First-principles data

Th6ZnGe2 (#140) was studied in r²SCAN, where its formation energy equals -0.45 eV/atom.

SrCu2ZnO4 (#123) was studied in r²SCAN, where its formation energy equals -1.46 eV/atom.

Li2CrO4 (Cmcm) was studied in r²SCAN, where its formation energy equals -2.12 eV/atom. When Li2CrO4 (R-3) is measured, the formation enthalpy is -331.9 kcal/mol, or -2.056 eV/atom (298 K).

Within r2SCAN+U, Ni6MnO7 (#148) is found to have a formation energy of -1.33 eV/atom.

HfSi (#221) was studied in GGA-PBE, where its formation energy equals -0.24 eV/atom. Measurements on HfSi (Pnma) find a formation enthalpy of -34 kcal/mol, or -0.737 eV/atom (298 K, listed as formation energy).

Tl3OI (#166) was studied in r2SCAN+rVV10, where its formation energy equals -0.66 eV/atom.

Within r2SCAN+rVV10, CdTlSb (#62) is found to have a formation energy of -0.11 eV/atom.

RuSb (#194) was studied in r²SCAN, where its formation energy equals -0.09 eV/atom.

Within r²SCAN, FeVF6 (#14) is found to have a formation energy of -2.96 eV/atom.

ZrPd (#63) was studied in r²SCAN, where its formation energy equals -0.68 eV/atom. Experimentally, ZrPd (Cm) has a formation enthalpy of -122.6 kJ/mol (high-temperature mixing calorimetry at 1400 K).

RbCu3S2 (#164) was studied in GGA-PBE, where its formation energy equals -0.54 eV/atom.

Within HSE06, MnSiF6 (#148) is found to have a formation energy of -3.20 eV/atom.